{"formula": "vacancy-ordered double perovskite Cs2SnCl6", "sg": "Fm-3m", "xc": "HSE06@PBE", "computed VBM–CBM gap [eV]": 3.97, "experiment": "optical gap = 4.66 eV (diffuse reflectance)"}
{"formula": "Ge3Si5", "sg": "Pmm2", "case": "+1.5% biaxial strain in the (001) plane", "xc": "DFT (PBEsol)", "average volume per atom [A^3/atom]": 21.5}
{"formula": "rhombohedral gallium phosphide", "sg": "R-3m", "xc": "DFT (PBE)", "heat of formation [eV atom⁻¹]": -0.32, "experiment": "GaP (F-43m): formation enthalpy = -103 kJ/mol, or -0.535 eV per atom (from red phosphorus, at 298 K, by solution calorimetry in liquid tin)"}
{"formula": "cubic lithium barium fluoride", "sg": "Pm-3m", "xc": "DFT-LDA", "wavenumber of the lowest-lying optical phonon at the Brillouin zone centre (negative if imaginary) [1/cm]": 153.4, "mean clamped-ion dielectric constant": 2.727, "long-wavelength index of refraction (isotropic average)": 1.651, "refractive index difference n_e − n_o": 0.000, "experiment": "refractive index = 1.544 (at 632.8 nm)"}
{"formula": "tetragonal Sr2HfSnO6", "sg": "I4/m", "xc": "DFT (PBE)", "remark": "doubtful: it includes the strain energy of another functional's geometry", "heat of formation [eV atom⁻¹]": -2.74}
{"formula": "rhombohedral ordered K0.5Li0.5TaO3", "sg": "R32", "case": "at p = 1.5 GPa", "xc": "DFT (PBE)", "average volume per atom [A^3/atom]": 12.1}
{"formula": "rhombohedral ordered ScTe0.5Se0.5", "sg": "R-3m", "xc": "optB88-vdW", "computed VBM–CBM gap [eV]": 0.00}
{"formula": "TiSi", "sg": "Cmmm", "xc": "PET-MAD-S 1.6 (machine-learned potential)", "isotropic shear modulus μ (Hill approximation) [GPa]": 56.86, "modulus of elasticity (Hill average) [GPa]": 149.3, "experiment": "TiSi (Pnma): Young's modulus = 214.84 GPa"}
{"formula": "orthorhombic Hf2TiN3", "sg": "Immm", "case": "biaxial ε_∥ = -3%, (010) plane", "xc": "DFT (PBEsol)", "average volume per atom [A^3/atom]": 10.2}
{"formula": "Sn3Si5", "sg": "C2/c", "xc": "PET-OMAD-S (machine-learned potential)", "remark": "without LO-TO splitting", "highest phonon wavenumber at q = 0 (without LO–TO splitting) [1/cm]": 464}
{"formula": "beta-silicon nitride", "sg": "P6_3/m", "xc": "LAK", "directionally averaged hole effective mass (harmonic mean) [m_e]": 1.034}
{"formula": "orthorhombic PTaO4", "sg": "Cmmm", "case": "uniaxial strain ∥ [010]: +1%", "xc": "DFT (PBEsol)", "maximum distance from O to its first-shell neighbors [Å]": 1.762, "avg. transverse strain ε_T [%]": -0.150}
{"formula": "monoclinic ordered Sn0.25Ge0.75Se", "sg": "C2/m", "xc": "PET-MAD-S 1.6 (machine-learned potential)", "compression modulus [GPa]": 51}
{"formula": "MgCd4Te5", "sg": "Imm2", "case": "+2.4% biaxial strain in the (010) plane", "xc": "DFT (PBE)", "lattice parameter a [Å]": 4.782, "unit-cell edge length b [Å]": 22.86, "lattice constant c [Å]": 6.747, "density ρ [g/cm3]": 5.006, "nearest-neighbor distance averaged over all atoms [Å]": 2.864, "min. Cd–1NN distance [Å]": 2.879}
{"formula": "tetragonal HfNi2Si2", "sg": "I4/mmm", "case": "under biaxial strain of +2% in the (001) plane, other dimensions fixed", "xc": "DFT (PBE)", "density of states within about 0.2 eV of the Fermi energy [states/eV per atom]": 0.513}
{"formula": "CoRuSi2", "sg": "P4mm", "case": "at 6 GPa", "xc": "DFT (PBE)", "computed VBM–CBM gap [eV]": 0.00}